First-principles data

InPd3 in Pm-3m, #221 by LDA → volume 15.3 Å³/atom
CuInSSe in Cc by PBE → volume 23.6 Å³/atom
BTaO4 in I41/amd, #141 by SevenNet-0 (machine-learned potential) → volume 9.1 Å³/atom; vs observed: volume 8.82 Å³/atom (diffraction)
TiW3Si2C6 in P31m, #157 by MACE-MPA-0 (machine-learned potential) → volume 11.9 Å³/atom
khatyrkite (CuAl2) by PBE → volume 14.9 Å³/atom; vs observed: volume 14.96 Å³/atom (diffraction)
ZnSiN2 in P21/c by PBE → volume 11.1 Å³/atom
Li2KPS4 in I-42m, #121 by PBE → volume 21.9 Å³/atom
Al3Ir in P63/mmc, #194 by LDA → volume 15.0 Å³/atom
W3Ta in R-3m, #166 by EAM (force field) → volume 16.3 Å³/atom
chalcopyrite ZnSnP2 in I-42d by PBEsol → volume 22.3 Å³/atom
VHfH4 in R-3m, #166 by PET-OMat-S (machine-learned potential) → volume 7.6 Å³/atom
ScCdInC2 in P-4m2 by r2SCAN → volume 17.1 Å³/atom
WSSe in C2/m, #12 by PBE+D3(BJ) → volume 18.7 Å³/atom
SnTaBa2O6 in Fm-3m, #225 by r2SCAN → volume 15.1 Å³/atom
ordered Na0.25Li0.75Cl in Pm-3m, #221 by r2SCAN → volume 18.1 Å³/atom
Bi2O2Te in I4/mmm by PBEsol → volume 19.9 Å³/atom
RbKS3 in Cmc21 by PBEsol → volume 27.5 Å³/atom
rocksalt cesium iodide by MACE-MPA-0 (machine-learned potential) → volume 58.1 Å³/atom; vs observed: CsI (Pm-3m): volume 47.62 Å³/atom (diffraction)
TiSi2O6 in C2, #5 by PBEsol → volume 14.7 Å³/atom
HfTiGe2Te8 in Cm by rVV10 → volume 30.1 Å³/atom
Cu4Mn2SiGeS8 in Pm by r2SCAN → volume 18.7 Å³/atom
chalcopyrite copper aluminum diselenide in I-42d, #122 by MACE-MPA-0 (machine-learned potential) → volume 22.3 Å³/atom; vs observed: volume 21.54 Å³/atom (diffraction)
CdO in F-43m by SevenNet-l3i5 (machine-learned potential) → volume 17.1 Å³/atom; vs observed: CdO (Fm-3m): volume 12.94 Å³/atom (diffraction)
AgSb in P4/mmm by LDA → volume 21.0 Å³/atom